Au₂Mn [I4/mmm]
functional: r2SCAN
volume: 17 Å³/atom

Cl₈NW₂ [P1̄], -1% biaxial strain in the (001) plane
functional: rev-vdW-DF2
lattice constant a: 6.160 Å
lattice constant b: 6.222 Å
lattice constant c: 6.993 Å
density: 4.208 g/cm³
mean distance to the nearest neighbour: 2.190 Å
shortest distance from Cl to its first shell of neighbours: 2.271 Å

stannite copper magnesium tin selenide
functional: PET-OMat-S (machine-learned potential)
formation energy: -0.5 eV/atom

Rb2Sb2Co2O7 [C2/m]
functional: PBE+U
largest spin moment on one atom: 2.940 μB

HgSe₃Zn₂ [Immm]
functional: PBEsol
formation energy: -0.3 eV/atom

CuSnO2 [P4mm]
functional: revPBE
calculated band gap: 0.0 eV

BaN₂Si [P3m1]
functional: MACE-MPA-0+D3(BJ) (machine-learned potential)
elastic constant C11: 76.75 GPa
elastic constant C12: 72.93 GPa
elastic constant C13: 28.94 GPa
elastic constant C33: 207.8 GPa
elastic constant C44: -19.14 GPa

calcium subnitride (Ca₂N) [R3̄m]
functional: PBEsol
density of states within about 0.2 eV of the Fermi level: 0.287 states/eV per atom
mean Fermi velocity: 4.791 10⁵ m/s
Drude plasma energy (mean over directions): 2.772 eV
Drude plasma energy (in the basal plane): 3.324 eV
Drude plasma energy (along c): 0.976 eV
resistivity times mean free path, ρλ (mean over directions): 31.09 10⁻¹⁶ Ω m²
lab value: plasma energy = 2.78 eV (Drude-Lorentz fit to reflectivity)

cubic perovskite PbSnO3 [Pm-3m], -2% uniaxial strain along [001]
functional: vdW-DF-C09
remark: doubtful
hole mass (harmonic mean over directions): 1.458 m_e

Al₂LaLuO₆ [R32], -1.2% biaxial strain in the (0001) plane
functional: r2SCAN
mean electron effective mass: 1.36 m_e

CuTa [P6̄m2]
functional: PBE
bulk modulus: 166 GPa

HgS₄Zn₃ [P3m1]
functional: WC
hole mass (harmonic mean over directions): 0.494 m_e